First-principles data

As measured, Ni3TeO6 (R3) has an ordered moment of 2.03 μB (for Ni, neutron powder diffraction). When nickel orthotellurate (Ni₃TeO₆) (#146) is calculated with r²SCAN+U, the maximum local magnetic moment is 1.70 Bohr magnetons, the magnetic polarization J is 0.00 T and the FM stabilisation energy against the most favourable competing order is -10.6 meV per magnetic atom.
When Li4Cr2TcO7 (P1) is calculated with r²SCAN+rVV10, the maximum local magnetic moment is 2.35 Bohr magnetons and the magnetic polarization J is 0.68 T.
We ran r²SCAN+rVV10 on Cs₄Zr₃Br₁₂ (cesium zirconium bromide) (#166) and found that its maximum local magnetic moment is 0.52 Bohr magnetons, its magnetic polarization J is 0.00 T and its FM stabilisation energy against the most favourable competing order is -31.5 meV per magnetic atom.
We ran r²SCAN on Nb₆Co₁₆Si₇ (niobium cobalt silicide) (#225) and found that its maximum local magnetic moment is 1.23 Bohr magnetons, its magnetic polarization J is 0.00 T, its abs(P(EF)) is 0.0 % and its FM stabilisation energy against the most favourable competing order is -19 meV per magnetic atom.
We ran r²SCAN on YZrGe (yttrium zirconium germanide) (#139) and found that its maximum local magnetic moment is 0.19 Bohr magnetons, its magnetic polarization J is 0.12 T, its abs(P(EF)) is 4 % and its FM stabilisation energy against the most favourable competing order is 11.8 meV per magnetic atom.
We ran r²SCAN+U on clinopyroxene MgFeSi2O6 (C2/c) and found that its maximum local magnetic moment is 3.48 Bohr magnetons, its magnetic polarization J is 0.00 T and its FM stabilisation energy against the most favourable competing order is -2 meV per magnetic atom.
When Na₂Mn₂MoN₄ (sodium manganese molybdenum nitride) (#121) is calculated with r²SCAN, the maximum local magnetic moment is 3.70 Bohr magnetons, the magnetic polarization J is 0.00 T and the FM stabilisation energy against the most favourable competing order is -252 meV per magnetic atom.
We ran r²SCAN on Ni₉O₈Cl₂ (#166) (remark: the magnetic order is undecided) and found that its maximum local magnetic moment is 1.58 Bohr magnetons, its magnetic polarization J is 0.12 T and its FM stabilisation energy against the most favourable competing order is -140 meV per magnetic atom.
When MnFeSb (P63mc) is calculated with r²SCAN, the maximum local magnetic moment is 3.73 Bohr magnetons, the magnetic polarization J is 0.00 T, the abs(P(EF)) is 0.0 % and the FM stabilisation energy against the most favourable competing order is -113 meV per magnetic atom.
We ran PBE on Cs₉GdTe₆ (cesium gadolinium telluride) (#82) and found that its maximum local magnetic moment is 6.96 Bohr magnetons, its magnetic polarization J is 0.09 T and its FM stabilisation energy against the most favourable competing order is 0.0 meV per magnetic atom.
We ran r²SCAN+rVV10 on LaCuTc₂O₆ (lanthanum copper technetium oxide) (#155) and found that its maximum local magnetic moment is 1.42 Bohr magnetons and its magnetic polarization J is 0.00 T.
We ran r²SCAN on LiMnNiSi (lithium manganese nickel silicide) (#216) and found that its maximum local magnetic moment is 3.65 Bohr magnetons, its magnetic polarization J is 1.01 T, its abs(P(EF)) is 42 % and its FM stabilisation energy against the most favourable competing order is 36 meV per magnetic atom.